First-principles data

| Crystal | Symmetry | Case | Theory | Remark | Result | experiment |
|---|---|---|---|---|---|---|
| NbO6SbSr2 | Pmm2 | - | rev-vdW-DF2 | - | density 5.588 g/cm³; average nearest-neighbor distance ⟨dNN⟩ 2.149 angstrom; a-axis lattice constant 4.165 angstrom; cell parameter along the b axis 8.219 angstrom; c 4.218 angstrom; mean distance between the strontium site and the 6 closest atoms 2.808 angstrom | - |
| C3Si3Sn2 | Cm | - | DFT (r2SCAN) | - | E_f 0.49 eV per atom | - |
| delta-ZrH2 | Fm-3m | - | DFT (r2SCAN) | - | DOS near EF (about ±0.2 eV) 0.442 states/eV per atom; average Fermi velocity 2.655 10⁵ m/s | - |
| Mo4GaSe4S4 | Cm | -2.25% uniaxial strain along [001] | DFT (PBEsol) | - | total magnetic moment per atom 0.06 μB/atom | - |
| In3P2Sb | P3m1 | - | DFT (PBEsol) | without LO-TO splitting | top zone-centre optical mode 309 cm⁻¹ | In3P2Sb (alloy, F-43m): highest zone-centre phonon 295 cm⁻¹ (film, room-temperature Raman scattering) |
| AlCu | P4/mmm | [110] axis strained uniaxially by -0.75% | PET-OMat-S (machine-learned potential) | - | volume per atom 13.3 Å³ per atom | unstrained AlCu (C2/m): volume 14.03 Å³/atom (diffraction) |
| Al2Os | I4/mmm | (001)-plane biaxial strain: +0.8% | PET-OMAD-S (machine-learned potential) | - | total energy per atom referenced to zero strain 1.783 meV per atom; avg. in-plane stress (+ = tension) 2.575 GPa | - |
| CdNSbSi | P3m1 | external pressure of 1.5 GPa | DFT (r2SCAN) | - | a-axis lattice constant 3.854 angstrom; c 6.468 angstrom; density 5.513 g/cm³; average nearest-neighbor distance ⟨dNN⟩ 2.066 angstrom; shortest Sb nearest-neighbour distance 2.563 angstrom; largest Sb–ligand distance in the first coordination shell 2.855 angstrom | - |
| AgGaSeTe | P-6m2 | - | DFT-LDA | - | DOS near EF (about ±0.2 eV) 0.341 states/eV per atom | - |
| K2NaSbCl6 | Fm-3m | - | PET-OMat-S (machine-learned potential) | - | volume per atom 31.3 Å³ per atom | - |
| θ-aluminum oxide | C2/m | (001)-plane biaxial strain: -1% | DFT (PBEsol) | - | calculated minimum direct band gap 4.978 eV | unstrained Al2O3 (sapphire, R-3c): band gap 9.0 eV |
| Cd2SnZnO4 | Amm2 | at 6 GPa | DFT-LDA | doubtful: it relaxed to a cell whose proportions differ from the given one's by over 8% | volume per atom 12.3 Å³ per atom | - |
| GaH2Se2Y | Pmm2 | - | DFT (PBEsol) | - | volume per atom 15.2 Å³ per atom | - |
| Al2As3Ga2Sb | Amm2 | [010] axis strained uniaxially by -0.75% | hybrid DFT (HSE06) | - | calculated electronic band gap 1.15 eV | - |
| CaCd2As2 | P-3m1 | - | PBE0 | - | calculated minimum direct band gap 1.453 eV | - |
| ReS2Se2Ti | - | isolated sheet | DFT-LDA | - | DOS near EF (about ±0.2 eV) 0.346 states/eV per atom | - |
| BrPTi | P3m1 | under biaxial strain of -1.5% in the (0001) plane, other dimensions fixed | PBE+D3(BJ) | - | calculated electronic band gap 0.94 eV | - |
| C3GePb4 | P3m1 | - | rVV10 | - | E_f 1.23 eV per atom | - |
| lithium metathioborate | P3m1 | +2% [0001] uniaxial strain, lateral dimensions fixed | rev-vdW-DF2 | - | electron band mass 0.40 m_0 | - |
| Cu3AsSe4 | I-42m | +2% biaxial strain in the (001) plane | RPBE | - | DOS near EF (about ±0.2 eV) 0.345 states/eV per atom | - |
| AsIn2N | P-4m2 | - | DFT (r2SCAN) | - | elastic constant C44 41.17 GPa; ν_VRH 0.329; Vickers hardness (empirical model) 5.063 GPa; aggregate compressional wave velocity VP 4.589 km s⁻¹; transverse wave speed cT in a polycrystalline solid 2.316 km s⁻¹; elastic Debye temperature θD 279.5 K | - |
| NbWSe4 | - | sheet, on the lattice of NbWS4 | DFT (PBEsol) | - | average nearest-neighbor distance ⟨dNN⟩ 2.527 angstrom; vertical distance between the top and bottom atoms 3.531 angstrom; mean distance between the selenium site and the 3 closest atoms 2.542 angstrom | - |
| Al2C2Hf3Sr3 | P-4m2 | - | DFT (PBE) | - | density 6.370 g/cm³; average nearest-neighbor distance ⟨dNN⟩ 2.554 angstrom; a-axis lattice constant 4.791 angstrom; c 9.953 angstrom; average distance from the Sr site to the atoms in its nearest-neighbour shell 3.028 angstrom | - |
| ordered Zn0.25Cd0.75Te | P-43m | -3.6% [110] uniaxial strain, lateral dimensions fixed | HSE03 | - | calculated minimum direct band gap 1.695 eV | - |
| Zn4SnS6 | Cc | - | MACE-MPA-0 (machine-learned potential) | - | lowest Γ-point phonon frequency excluding acoustic modes (imaginary reported as negative) 36.80 cm⁻¹ | - |
| tellurium | Pm-3m | - | MACE-MPA-0 (machine-learned potential) | - | aggregate compressional wave velocity VP 2.919 km s⁻¹; transverse wave speed cT in a polycrystalline solid 1.246 km s⁻¹; elastic Debye temperature θD 131.3 K | Te (P3121): longitudinal speed of sound 2610 m/s, Debye temperature 153 K (low-temperature value); Te (P3221): transverse speed of sound 1.41 km/s (polycrystal, 98% dense, ultrasonic pulse-echo) |
| Pb2SSe | - | sheet, -1% uniaxial strain in its plane, at right angles to a shortest lattice vector | HSE06@PBE | - | calculated electronic band gap 1.80 eV | - |
| MoSe4Sn | - | isolated sheet | DFT (PBE) | - | average nearest-neighbor distance ⟨dNN⟩ 2.592 angstrom; vertical distance between the top and bottom atoms 3.356 angstrom; a-axis lattice constant 3.443 angstrom; cell parameter along the b axis 6.675 angstrom; mean distance between the tin site and the 6 closest atoms 2.832 angstrom | - |
| CsSr4 | R-3m | - | rev-vdW-DF2 | - | elastic constant C33 21.49 GPa; elastic constant C44 3.45 GPa; ν_VRH 0.257; aggregate compressional wave velocity VP 2.396 km s⁻¹; transverse wave speed cT in a polycrystalline solid 1.371 km s⁻¹; elastic Debye temperature θD 115.7 K | - |
| NbOI2 | C2 | -1% uniaxial strain along [001] | r2SCAN+rVV10 | - | lowest Γ-point phonon frequency excluding acoustic modes (imaginary reported as negative) 54.21 cm⁻¹ | - |
| Cd3HgS2Se2 | P3m1 | under biaxial strain of +3% in the (0001) plane, other dimensions fixed | DFT (PBEsol) | without LO-TO splitting | top zone-centre optical mode 264 cm⁻¹ | - |
| ordered Cd0.5Mg0.5Te | P3m1 | (0001)-plane biaxial strain: +1.6% | GLLB-SC | - | electron band mass 0.14 m_0 | - |